Calculated properties

Calculations on the cesium rubidium bismuth fluoride Cs2RbBiF6 [Fm-3m, cubic] (on the lattice of Cs2RbYF6) with PBE (remark: without LO-TO splitting) yield an ω_max(Γ) of 464 cm⁻¹.
With MACE-MPA-0 (machine-learned potential), we obtain for the Ta-Pt-Ag-Al compound Ta12Pt2AgAl [P2/m, monoclinic] (remark: without LO-TO splitting) an ω_max(Γ) of 180 cm⁻¹.
With PBE, we obtain for CdZnSe2 [P-4m2] (remark: without LO-TO splitting) an ω_max(Γ) of 185 cm⁻¹.
With MACE-MPA-0 (machine-learned potential), we obtain for Cu2GeO2 [C2/c, monoclinic] (remark: without LO-TO splitting) an ω_max(Γ) of 528 cm⁻¹.
With PBEsol, we obtain for the magnesium zinc sulfide MgZn2S3 [P3m1, trigonal] (remark: without LO-TO splitting) an ω_max(Γ) of 414 cm⁻¹.
Experimentally, unstrained SnO2 (rutile, P42/mnm) has a highest zone-centre phonon of 779.2 cm⁻¹ (powder, Raman). With rigid-ion Morse (force field), we obtain for rutile SnO2 [P4_2/mnm, tetragonal] (+3% uniaxial strain along [001], other dimensions held) (remark: without LO-TO splitting) an ω_max(Γ) of 829 cm⁻¹.
With PBE, we obtain for the strontium hafnium titanium oxide Sr2HfTiO6 [I4/m, tetragonal] (remark: without LO-TO splitting) an ω_max(Γ) of 796 cm⁻¹.
With PBE+D3(BJ), we obtain for InGaTe2 [P63mc] (remark: without LO-TO splitting) an ω_max(Γ) of 245 cm⁻¹.
With RPBE, we obtain for Ca3CTe [Pm-3m] (-2.25% uniaxial strain along [001], other dimensions held) (remark: without LO-TO splitting) an ω_max(Γ) of 374 cm⁻¹.
As measured, ZnGeN2 (Pna21) has a highest zone-centre phonon of 785.9 cm⁻¹ (single crystal, polarized micro-Raman). With PBEsol, we obtain for ZnGeN2 [P2_1/c, monoclinic] (remark: without LO-TO splitting) an ω_max(Γ) of 765 cm⁻¹.
With PET-OMat-S (machine-learned potential), we obtain for ordered Ga0.5Al0.5As [P3m1, trigonal] (remark: without LO-TO splitting) an ω_max(Γ) of 346 cm⁻¹.
Calculations on MoSi2-type OsAl2 (-1.6% biaxial strain in the (001) plane) with r2SCAN (remark: without LO-TO splitting) yield an ω_max(Γ) of 475 cm⁻¹.
With PET-OMat-S (machine-learned potential), we obtain for the thallium bismuth sulfide TlBiS2 [R-3m, rhombohedral] (remark: without LO-TO splitting) an ω_max(Γ) of 236 cm⁻¹.
Calculations on the gallium aluminum phosphide GaAl2P3 [P3m1, trigonal] with r2SCAN (remark: without LO-TO splitting) yield an ω_max(Γ) of 450 cm⁻¹.
With LDA, we obtain for D022 NbAl3 (remark: without LO-TO splitting) an ω_max(Γ) of 363 cm⁻¹.
Calculations on α2-Ti3Ga (+1.5% uniaxial strain along [11-20]) with PBEsol (remark: without LO-TO splitting) yield an ω_max(Γ) of 283 cm⁻¹.
When InP (F-43m) is measured, the highest zone-centre phonon is 304 cm⁻¹ (at room temperature, by Raman scattering, on a single crystal). Calculations on zinc-blende InP [F-43m] (+2% biaxial strain in the (001) plane) with Vashishta (force field) (remark: without LO-TO splitting) yield an ω_max(Γ) of 306 cm⁻¹.
With PBE+D3(BJ), we obtain for MoSeTe [P-3m1, trigonal] (-3.6% biaxial strain in the (0001) plane, other dimensions held) (remark: without LO-TO splitting) an ω_max(Γ) of 332 cm⁻¹.
With PET-MAD-S 1.6 (machine-learned potential), we obtain for the calcium indium phosphide CaIn2P2 [P6_3/mmc, hexagonal] (on the lattice of SrIn2P2) (remark: without LO-TO splitting) an ω_max(Γ) of 276 cm⁻¹.
Calculations on InGaPAs [P3m1, trigonal] (-3% uniaxial strain along [0001]) with LDA (remark: without LO-TO splitting) yield an ω_max(Γ) of 365 cm⁻¹.
Calculations on the Ce-Pd-Sn compound CePdSn [F-43m, cubic] with MACE-MPA-0 (machine-learned potential) (remark: without LO-TO splitting) yield an ω_max(Γ) of 132 cm⁻¹.
Calculations on the Mn-Fe compound MnFe3 [Pmm2, orthorhombic] with PBEsol (remark: without LO-TO splitting) yield an ω_max(Γ) of 323 cm⁻¹.
With Tersoff (force field), we obtain for SiGe7 [P3m1] (-1.5% uniaxial strain along [0001]) (remark: without LO-TO splitting) an ω_max(Γ) of 434 cm⁻¹.
Calculations on the magnesium cadmium zinc oxide MgCd2ZnO4 [P3m1, trigonal] with MACE-MPA-0 (machine-learned potential) (remark: without LO-TO splitting) yield an ω_max(Γ) of 559 cm⁻¹.